Q: What does r2SCAN meta-GGA give for V4KO8 [#87]?
A: The calculated energy gap is 0.00 eV.

Task: estimate the HSE06 hybrid DFT result for a random solid solution of Cd0.75Fe0.25Se [#186].
Answer: calculated energy gap 1.91 eV

Task: estimate the HSE06 hybrid DFT result for a random solid solution of CdGe0.25Si0.75P2 [#122].
Answer: calculated energy gap 2.00 eV

Task: estimate the r2SCAN meta-GGA result for Sc2SeS [R3m].
Answer: calculated energy gap 0.00 eV

Task: estimate the HSE06 hybrid DFT result for a random solid solution of Sr0.625Ba0.375Gd2O4 [#62].
Answer: calculated energy gap 4.91 eV

Q: What does r2SCAN+rVV10 give for SnNa2Br6 [#162]?
A: The calculated energy gap is 2.24 eV.

Task: estimate the r2SCAN meta-GGA result for pyrochlore Nb2Ca2O7.
Answer: calculated energy gap 1.98 eV
Measurements on Nb2Ca2O7 (phase not stated) find a band gap of 4.3 eV (powder).

Task: estimate the HSE06 hybrid DFT result for a random solid solution of MgZnTe (Mg fraction 0.756) [#216].
Answer: calculated energy gap 2.97 eV

Task: estimate the HSE06 hybrid DFT result for a random solid solution of Cu2CdSn0.083Ge0.917Se4 [#121].
Answer: calculated energy gap 0.85 eV

Q: What does HSE06 hybrid DFT give for a random solid solution of Cu2ZnSn0.875Ge0.125S4 [#31]?
A: The calculated energy gap is 1.28 eV.

Q: What does HSE06 hybrid DFT give for a random solid solution of Lu2Ti0.2Sn1.8O7 [#227]?
A: The calculated energy gap is 4.63 eV.

Task: estimate the HSE06 hybrid DFT result for a random solid solution of V0.625Ge0.375O2 [#136].
Answer: calculated energy gap 1.90 eV

Q: What does r2SCAN meta-GGA give for ZnCu2GeSe2S2 [#42]?
A: The calculated energy gap is 0.40 eV.
Experimentally, ZnCu2GeSe2S2 (alloy, I-4) has a band gap of 1.69 eV (film, external quantum efficiency edge).

Q: What does HSE06 hybrid DFT give for a random solid solution of CuIn0.375B0.625Se2 [#122]?
A: The calculated energy gap is 1.79 eV.

Task: estimate the HSE06 hybrid DFT result for a random alloy of Hg0.257Zn0.743Se [F-43m].
Answer: calculated energy gap 1.60 eV

Q: What does HSE06 hybrid DFT give for a random solid solution of GaPAs (As fraction 0.5) [#186]?
A: The calculated energy gap is 1.77 eV.
Measurements on undoped GaP0.5As0.5 (alloy, F-43m) find a band gap of 2.05 eV.